We ran PET-OMAD-S (machine-learned potential) on monoclinic Cs₂Al₂N₂S (C2/m) and found that its volume is 20.2 Å³/atom.
When MgHgO2 (R-3m) (at 16 GPa) is calculated with HSEsol, the volume is 11.6 Å³/atom.
We ran PET-OMAD-S (machine-learned potential) on CuMg2AlS4 (I-4) and found that its volume is 20.2 Å³/atom.
We ran PET-OMAD-S (machine-learned potential) on cubic TaRu₂Ti (Fm3̄m) and found that its volume is 14.8 Å³/atom.
We ran PET-OMAD-S (machine-learned potential) on monoclinic Ag₂Pb₂S₃ (C2/m) and found that its volume is 23.8 Å³/atom.
We ran SevenNet-0 (machine-learned potential) on monoclinic CaGe₂O₅ (biaxially strained by +1% in the (001) plane) and found that its volume is 12.0 Å³/atom. In the lab, unstrained CaGe2O5 (P1) shows a volume of 11.28 Å³/atom (diffraction).
We ran HSE06 on tetragonal Pd₆FeCoAg₄ (I4/mmm) (remark: not the ground state) and found that its volume is 15.6 Å³/atom.
We ran BEEF-vdW on CuAl3As2Te2 (P-4m2) and found that its volume is 26.1 Å³/atom.
We ran PBEsol on orthorhombic Hf₃Pb (Cmcm) and found that its volume is 21.5 Å³/atom.
When In4NPAs2 (P3m1) is calculated with SevenNet-0 (machine-learned potential), the volume is 25.0 Å³/atom.
We ran PBEsol on tetragonal Ru₄NiAu (P4/mmm) and found that its volume is 13.6 Å³/atom.
We ran SevenNet-l3i5 (machine-learned potential) on orthorhombic YLuRu₄Ge₂Si₂ (Amm2) and found that its volume is 17.2 Å³/atom.